HSE06 gives L21 NbRu$_{2}$Al ([111] axis strained uniaxially by +1%) a mean atomic volume of 14 Å^3/atom. As measured, unstrained NbRu2Al (Fm-3m) has a volume of 14.43 Å³/atom (diffraction).

HSE06 gives trigonal SrTa$_{2}$S$_{6}$ in P$\bar{3}$1m a formation energy of -1.3 eV/atom.

PET-OMat-S (machine-learned potential) predicts that Zr2CrIr in Cmmm has a highest Gamma-point phonon wavenumber of the calculated cell of 218.9 cm-1.

PET-OMat-S (machine-learned potential) gives tetragonal YAlIn$_{2}$N$_{4}$ in P$\bar{4}$2m a C44 of 66.99 GPa, a ν (Hill average) of 0.327, a polycrystalline longitudinal elastic wave velocity v$_{l}$ of 5.950 km s⁻¹, a v$_{t}$ (polycrystal) of 3.017 km s⁻¹ and a Θ$_{D}$ (elastic) of 407.4 K.

r²SCAN+rVV10 predicts that Pb2CdO2ICl in Cm has an avg. distance from Cl to its 2 NNs of 2.714 Å and an avg. distance from I to its 2 NNs of 3.089 Å.

r2SCAN predicts that orthorhombic Cd$_{3}$STe$_{2}$ in Imm2 ((001) in-plane biaxial strain of -2%) has a mean atomic volume of 31 Å^3/atom.

r2SCAN gives inverse Heusler Mn$_{2}$CoSi (remark: doubtful) a volumetric mass density of 7.300 g/cm3, an avg. NN distance r$_{NN}$ of 2.441 Å, an a-axis length of 5.637 Å and a ⟨d⟩ from the Co site to its 8 NNs of 2.441 Å.

r2SCAN predicts that HfTaNiSi3 in Amm2 (remark: without LO-TO splitting) has a highest phonon wavenumber at q = 0 (without LO–TO splitting) of 400 cm-1.

PBEsol gives LaAgCdSb2 in P3m1 (+4.5% shear strain between [11-20] and [1-100]) (remark: without LO-TO splitting) a highest phonon wavenumber at q = 0 (without LO–TO splitting) of 149 cm-1.

OFR2 predicts that Pt3Al in Pm-3m (-3.6% biaxial strain in the (001) plane) has a density of states N(E) averaged over approximately E$_{F}$ ± 0.2 eV of 0.647 states/eV per atom, an average band velocity magnitude at E$_{F}$ of 3.924 10⁵ m/s, an elastic strain energy of 49.34 meV/atom and an average in-plane normal stress (+ tensile, − compressive) of -16.04 GPa.

BEEF-vdW predicts that L11 PdAg in R-3m has a mean atomic volume of 17 Å^3/atom.

LDA predicts that GaAlNP in R3m (at 4 GPa) has a mean atomic volume of 15 Å^3/atom.

LDA predicts that Pb2Si3Ge3 in Cm has a Θ$_{D}$ (elastic) of 295.9 K.

HLE16 gives monoclinic ZnN$_{6}$ in P2$_{1}$/c ((100) in-plane biaxial strain of +1%) a calculated energy gap of 4.0 eV.

r2SCAN predicts that tetragonal BaMgBiF in P4/nmm has a formation energy of -2.1 eV/atom.

GFN1-xTB (tight binding) predicts that Ga2Al2BP5 in R3m (+1% biaxial strain in the (10-10) plane) has an elastic strain energy of 1.814 meV/atom and an average in-plane normal stress (+ tensile, − compressive) of 1.449 GPa.

r2SCAN predicts that trigonal GaGeP in P3m1 (applied [0001]–[11$\bar{2}$0] shear of +3%) (remark: without LO-TO splitting) has a highest phonon wavenumber at q = 0 (without LO–TO splitting) of 378 cm-1.

PBEsol gives cubic Ba$_{2}$ZrSnO$_{6}$ in Fm$\bar{3}$m (P = 4.5 GPa) a mean high-frequency relative permittivity of 4.660, a zero-frequency electronic refractive index (directional average) of 2.159, a birefringence n$_{∥}$ − n$_{⊥}$ relative to the optic axis of 0.000 and a wavenumber of the lowest-lying optical phonon at the Brillouin zone centre (negative if imaginary) of -30.59 cm-1.

SCAN+rVV10 gives orthorhombic CuGaSeTe in I2$_{1}$2$_{1}$2$_{1}$ a mean atomic volume of 24 Å^3/atom.

LMBJ predicts that monoclinic calcium indate (CaIn$_{2}$O$_{4}$) in P2$_{1}$/m has a calculated energy gap of 4.2 eV. Measurements on CaIn2O4 (orthorhombic, Pnma) find a band gap of 3.88 eV (powder, diffuse reflectance).

r2SCAN gives chalcopyrite lithium indium telluride ((110) in-plane biaxial strain of +1.6%) a mean atomic volume of 34 Å^3/atom.

r2SCAN gives rhombohedral Ba$_{3}$GeS$_{2}$O$_{3}$ in R3m a direction-averaged hole mass m$_{h}$ (harmonic mean) of 0.822 m₀ and a highest Gamma-point phonon wavenumber of the calculated cell of 679.6 cm-1.

r2SCAN predicts that B19 VPt ([001] axis strained uniaxially by +1.5%) has a maximum first-shell bond length around platinum of 2.820 Å and a mean transverse normal strain of -0.373 %.

r2SCAN predicts that TiInSeS in R3m (remark: without LO-TO splitting) has a highest phonon wavenumber at q = 0 (without LO–TO splitting) of 362 cm-1.

PBEsol predicts that Fr4Br3I in Cmmm has a Θ$_{D}$ (elastic) of 88.52 K.

PET-OMat-S (machine-learned potential) gives monoclinic Sr$_{5}$AsP$_{7}$ in Cm a bulk modulus of 43 GPa.

optPBE-vdW gives tetragonal TiIrCu$_{2}$ in P4/nmm a density of states N(E) averaged over approximately E$_{F}$ ± 0.2 eV of 0.674 states/eV per atom.

r2SCAN gives monoclinic LiZrAsO$_{5}$ in C2/c a ⟨d⟩ from the Li site to its 7 NNs of 2.391 Å.

rev-vdW-DF2 predicts that AuCuF6 in R-3 has a formation energy of -1.2 eV/atom.

r2SCAN predicts that W3Mo in R-3m has a mean atomic volume of 16 Å^3/atom.

rVV10 predicts that monoclinic LuClI$_{2}$ in P2$_{1}$/m (remark: doubtful) has an effective mass of electrons of 0.85 m₀.

revTPSS gives HfTiSnO6 in P312 a mean atomic volume of 12 Å^3/atom.